Computed values

Task: estimate the DFT-PBEsol result for Y3In3ZrTe8 (space group R-3m).
Answer: volume 32.8 Å³ per atom

Q: What does DFT (LDA) give for YAgSeS (space group Cm)?
A: The energy of formation is -1.35 eV per atom.

Task: estimate the SevenNet-0 (machine-learned potential) result for ordered K<sub>0.5</sub>Cs<sub>0.5</sub>AlSi (space group P4mm) (remark: doubtful: it relaxed to a cell whose proportions differ from the given one's by over 8%).
Answer: elastic constant C11 35.41 GPa, elastic constant C12 3.32 GPa, elastic constant C13 1.29 GPa, elastic constant C33 1.81 GPa and elastic constant C44 -0.06 GPa

Q: What does HISS give for the Sr-Al-Pt-Pb compound SrAl<sub>2</sub>PtPb (space group Fmm2)?
A: The volume is 22.7 Å³ per atom.

Task: estimate the SevenNet-l3i5 (machine-learned potential) result for Sm2SbO2 (space group I4/mmm).
Answer: lowest optical phonon at the zone centre (negative if imaginary) 64.55 cm⁻¹

Experimentally, Re2N (phase not stated) has a formation enthalpy of 4.1 kJ/mol (298 K).
Q: What does DFT (r2SCAN) give for the rhenium nitride Re<sub>2</sub>N (space group P6<sub>3</sub>/mmc)?
A: The energy of formation is -0.05 eV per atom.

Task: estimate the DFT (r2SCAN) result for ordered PbHg<sub>0.5</sub>Zn<sub>0.5</sub>S<sub>2</sub> (space group P3m1).
Answer: volume 28.0 Å³ per atom

Experiment gives CdGeP2 (I-42d) a volume of 22.15 Å³/atom (diffraction).
Q: What does DFT (LDA) give for chalcopyrite CdGeP2 (space group I-42d)?
A: The volume is 21.8 Å³ per atom.

Q: What does DFT (r2SCAN) give for SrCdSn2P4 (space group I-4) (remark: doubtful)?
A: The static permittivity is 13.8.

Q: What does DFT-PBEsol give for the titanium vanadium silicide TiV<sub>2</sub>Si<sub>6</sub> (space group C222)?
A: The elastic Debye temperature is 796.5 K.

Task: estimate the r2SCAN+SOC result for the Zr-Ag compound ZrAg<sub>5</sub> (space group P-62m).
Answer: density of states within about 0.2 eV of the Fermi level 0.628 states/eV per atom

Q: What does PET-OMAD-S (machine-learned potential) give for the Ta-Ga compound Ta<sub>3</sub>Ga (space group Pmmn) (remark: without LO-TO splitting)?
A: The top optical phonon is 214 cm⁻¹.

Task: estimate the DFT (r2SCAN) result for the francium potassium fluoride FrKF<sub>2</sub> (space group R-3m) (remark: without LO-TO splitting).
Answer: top optical phonon 240 cm⁻¹

Q: What does PET-OMAD-S (machine-learned potential) give for MgTiRhIn (space group F-43m)?
A: The energy of formation is -0.38 eV per atom.

Task: estimate the OFR2 result for the barium copper arsenide BaCu<sub>4</sub>As<sub>2</sub> (space group R-3m).
Answer: energy of formation -0.37 eV per atom

Task: estimate the hybrid DFT (HSE06) result for the Cu-Sn compound Cu<sub>3</sub>Sn (space group I4/mmm).
Answer: lowest optical phonon at the zone centre (negative if imaginary) 94.86 cm⁻¹